Calculations on rhombohedral Sc4NiAu2Ga (R-3m) with MACE-MPA-0 (machine-learned potential) yield a lowest optical phonon at the zone centre (negative if imaginary) of -25.05 cm⁻¹.
With DFT (PBEsol), we obtain for monoclinic Ga3SiCP2N (Pm) a computed smallest direct gap of 0.412 eV.
With r2SCAN+D3(BJ)-ATM, we obtain for vacancy-ordered double perovskite Rb2PtCl6 (Fm-3m) (+1% biaxial strain in the (001) plane) an energy relative to the unstrained cell of 0.445 meV/atom and a mean in-plane stress, positive in tension of 0.260 GPa.
Calculations on triclinic C7H5Br2NO2 (P-1) (+3% uniaxial deformation along [001], cell otherwise fixed) with HSE06+D3(BJ) (remark: doubtful) yield a mean electron effective mass of 5.36 m_e.
With DFT-LDA, we obtain for Na2TlNbO4 (I-42m) (+1% biaxial strain in the (110) plane) a volume of 15.7 Å³/atom.
Calculations on orthorhombic ZnSiSbP (I212121) with HSE06 hybrid DFT yield a computed band gap of 1.11 eV.
With DFT (PBEsol), we obtain for Ga2Te5 (I4/m) (+1.12% shear strain between [001] and [100]) an energy relative to the unstrained cell of 0.208 meV/atom and a shear stress of 0.202 GPa.
With HSE06 hybrid DFT, we obtain for rhombohedral LaY2B6 (R-3m) ((0001) in-plane biaxial strain of +3%) a density of states within about 0.2 eV of the Fermi level of 0.321 states/eV per atom.
With HSE06 hybrid DFT, we obtain for YBO2Se (Cmc21) (-1.2% uniaxial strain along [010]) a longest distance from O to its first shell of neighbours of 1.389 Å and a mean transverse strain of 0.186 %.
Calculations on W4Mo3 (R-3m) (-2.4% biaxial strain in the (0001) plane) with PBEsol+DMFT yield a largest lasting moment of a d shell in the paramagnet of 0.066 μB, a largest instantaneous moment of a d shell of 1.725 μB and a mass enhancement of the quasiparticles of 1.041.
Calculations on HfTiCo2B6 (C2/m) with r2SCAN meta-GGA yield a density of states within about 0.4 eV of the Fermi level of 0.229 states/eV per atom.
With r2SCAN meta-GGA, we obtain for Mg2Ga (P-62c) (at 2 GPa) a density of states within about 0.4 eV of the Fermi level of 0.305 states/eV per atom.
With MACE-MPA-0 (machine-learned potential), we obtain for α-NbO2 (+3.6% [001]/[110] shear strain) (remark: without LO-TO splitting) a highest zone-center phonon frequency of 628 cm-1.
With r2SCAN meta-GGA, we obtain for Zr2IrNiGe4 (Pm) (-1.5% uniaxial strain along [001]) a density of states within about 0.2 eV of the Fermi level of 0.322 states/eV per atom, an energy relative to the unstrained cell of 1.724 meV/atom and a uniaxial stress, positive in tension of -2.022 GPa.
Calculations on tetragonal MnCoNi2Al4 (P4/mmm) with r2SCAN meta-GGA yield a formation energy of -0.49 eV/atom.
With PBEsol+DMFT, we obtain for MnCo4Ni (P2/m) a largest lasting moment of a d shell in the paramagnet of 3.296 μB and a largest instantaneous moment of a d shell of 3.515 μB.
With rVV10, we obtain for monoclinic Au2ClF3 (C2) a volume of 17.8 Å³/atom.
With DFT (PBEsol), we obtain for rhombohedral Mg3ZnSTe3 (R3m) a transverse speed of sound in a polycrystal of 1.979 km/s and an elastic Debye temperature of 215.1 K.
Calculations on orthorhombic TaCo3 (Pmmn) with r2SCAN+rVV10 yield a formation energy of -0.08 eV/atom.
Calculations on zinc-blende MgSe (F-43m) with DFT (PBEsol) yield a bulk modulus of 48 GPa. In experiments on MgSe (Fm-3m), the bulk modulus is 62.8 GPa (powder, energy-dispersive X-ray diffraction under pressure).
Calculations on beta-Mn-type Mo3Al2C ((110) in-plane biaxial strain of +3%) with r2SCAN meta-GGA yield a density of 7.040 g/cm³, a mean distance to the nearest neighbour of 2.301 Å, a shortest distance from Mo to its first shell of neighbours of 2.152 Å, a longest distance from Mo to its first shell of neighbours of 2.212 Å and a strain normal to the (110) plane of -2.400 %.
With PBEsol+SOC, we obtain for HfMnCoPt (Pmmm) (-1% biaxial strain in the (001) plane) a net magnetic moment of 0.94 μB/atom.
Calculations on orthorhombic Al4ZrGeS10 (Amm2) with AM05 yield a hole mass (harmonic mean over directions) of 0.539 m_e.
With DFT (PBEsol), we obtain for monoclinic Au3AgSn3 (Cm) (under biaxial strain of +1% in the (100) plane, other dimensions fixed) a density of states within about 0.2 eV of the Fermi level of 0.371 states/eV per atom, an energy relative to the unstrained cell of 2.241 meV/atom and a mean in-plane stress, positive in tension of 1.789 GPa.
Calculations on rock-salt ScSe (under biaxial strain of -4.5% in the (111) plane, other dimensions fixed) with SevenNet-0 (machine-learned potential) yield an energy relative to the unstrained cell of 53.42 meV/atom and a mean in-plane stress, positive in tension of -10.16 GPa.
Calculations on orthorhombic Fe2Pd3Ni3 (Pmmm) with GAM yield a density of states within about 0.2 eV of the Fermi level of 0.735 states/eV per atom, a spin polarisation near the Fermi level of -59.78 % and a largest spin moment on one atom of 3.325 μB.
With HSEsol, we obtain for Cu2ZnSi2 (C2/m) (-2% biaxial strain in the (001) plane) a volume of 14.1 Å³/atom.
With PET-OMat-S (machine-learned potential), we obtain for CsRbZn2SbP (P-3m1) a bulk modulus of 27 GPa.
Calculations on tetragonal FePt4Zn (P4/mmm) (under biaxial strain of -4.5% in the (001) plane, other dimensions fixed) with SCAN+rVV10 yield a density of states within about 0.2 eV of the Fermi level of 0.451 states/eV per atom, a spin polarisation near the Fermi level of -18.51 %, a largest spin moment on one atom of 3.106 μB, an energy relative to the unstrained cell of 118.9 meV/atom and a mean in-plane stress, positive in tension of -34.86 GPa.
With r2SCAN meta-GGA, we obtain for rhombohedral PbSn4Se5 (R-3m) a formation energy of -0.46 eV/atom.
With r2SCAN meta-GGA, we obtain for orthorhombic Hf6CrOsRu4 (Immm) a density of states within about 0.4 eV of the Fermi level of 0.399 states/eV per atom, a spin polarisation near the Fermi level of -53.33 % and a largest spin moment on one atom of 2.128 μB.
Calculations on monoclinic Sc3VN4 (P2/c) with PBEsol+DMFT yield a largest lasting moment of a d shell in the paramagnet of 1.074 μB, a largest instantaneous moment of a d shell of 1.938 μB and a mass enhancement of the quasiparticles of 2.252.